Calculated properties

We ran HSE06 on In4BrClI2 [Cm] (at 1.5 GPa) and found that its calculated band gap is 1.07 eV.

When Pt2SSe3 [P3m1] (-1.2% uniaxial strain along [11-20]) is calculated with PBE+D3(BJ), the calculated band gap is 0.00 eV.

We ran optB88-vdW on elpasolite cesium sodium indium chloride (-0.8% biaxial strain in the (001) plane) and found that its calculated band gap is 2.88 eV. Experimentally, unstrained Cs2NaInCl6 (Fm-3m) has an optical gap of 4.9 eV (powder, UV-vis absorption).

When lead metastannate (PbSnO3) [P4mm] is calculated with PBEsol, the calculated band gap is 1.29 eV. Experimentally, PbSnO3 (Fd-3m) has a band gap of 2.8 eV (powder, UV-vis diffuse reflectance).

When Al4P2AsSb [Cm] is calculated with HSE06, the calculated band gap is 1.45 eV.

When Sn3SiO8 [Immm] (Immm order) is calculated with PBEsol, the calculated band gap is 1.50 eV.

When stannic oxide (SnO2) [P6_222] is calculated with HSEsol, the calculated band gap is 3.46 eV. In experiments on SnO2 (rutile, P42/mnm), the band gap is 3.6 eV (direct, low temperature).

We ran HSE06@PBE on Ga3AlP2As2 [Amm2] (+2.4% uniaxial strain along [010]) and found that its calculated band gap is 1.63 eV.